{"compound": "Hf2TiMnAl3", "space_group": "P6mm", "system": "+1% uniaxial strain along [11-20]", "method": "MACE-MPA-0 (machine-learned potential)", "volume [Å³ per atom]": 17}
{"compound": "CdS", "space_group": "R3m", "experiment": "CdS (F-43m): volume 24.81 Å³/atom (diffraction)", "method": "PBEsol", "volume [Å³ per atom]": 25}
{"compound": "tetragonal Li2TlAsO4", "space_group": "I-42m", "method": "r2SCAN+D4", "volume [Å³ per atom]": 13}
{"compound": "rhombohedral KYSe2", "space_group": "R-3m", "method": "PBEsol", "volume [Å³ per atom]": 28}
{"compound": "orthorhombic BaAuZn2Ga", "space_group": "Imm2", "method": "MACE-MPA-0 (machine-learned potential)", "volume [Å³ per atom]": 23}
{"compound": "monoclinic Y2O3", "experiment": "Y2O3 (Ia-3): volume 14.87 Å³/atom (diffraction)", "method": "r2SCAN", "volume [Å³ per atom]": 14}
{"compound": "rock-salt SnS", "space_group": "Fm-3m", "experiment": "volume 24.39 Å³/atom (diffraction)", "method": "LDA", "remark": "doubtful: the cell's symmetry or starting geometry may have kept it from a lower structure", "volume [Å³ per atom]": 23}
{"compound": "orthorhombic MgZn2SSe2", "space_group": "Cmc21", "method": "BLYP", "volume [Å³ per atom]": 25}
{"compound": "PtNi4Al5", "space_group": "P4/mmm", "method": "HSE06", "volume [Å³ per atom]": 12}
{"compound": "triclinic Mg5ZnS2Se2Te2", "space_group": "P1", "method": "r2SCAN+D4+SOC", "volume [Å³ per atom]": 26}
{"compound": "tetragonal YAgSe2", "space_group": "P-421m", "method": "PET-MAD-S 1.6 (machine-learned potential)", "volume [Å³ per atom]": 25}
{"compound": "tetragonal Rb2PdF5", "space_group": "P4/mmm", "system": "biaxially strained by -1.2% in the (100) plane", "method": "SevenNet-l3i5 (machine-learned potential)", "volume [Å³ per atom]": 20}
{"compound": "orthorhombic ordered Sn0.2Ge0.7Si0.1", "space_group": "Imm2", "method": "r2SCAN", "volume [Å³ per atom]": 25}
{"compound": "monoclinic Ag2ZnSiO4", "space_group": "Pc", "system": "[001] axis strained uniaxially by +1%", "experiment": "unstrained Ag2ZnSiO4 (Pc): volume 12.98 Å³/atom (diffraction)", "method": "SG4", "volume [Å³ per atom]": 13}
{"compound": "trigonal Hg3Ga3TeSe2I3", "space_group": "P31m", "method": "PBEsol+D4", "volume [Å³ per atom]": 29}
{"compound": "monoclinic Sb2OSe2", "space_group": "C2/m", "method": "rVV10", "volume [Å³ per atom]": 25}